{"formula": "Ca4ZnCu5Sn2", "sg": "No. 38", "xc": "DFT-HSE06", "density of states within about 0.4 eV of the Fermi level [states/eV per atom]": 0.351}
{"formula": "RTP (RbTiPO5)", "case": "at 10 GPa", "xc": "DFT-HSE06", "theoretical smallest direct gap [eV]": 5.022, "observed": "RbTiPO5 (Pna21) at ambient pressure: optical gap = 3.22 eV (along c, polarized transmission)"}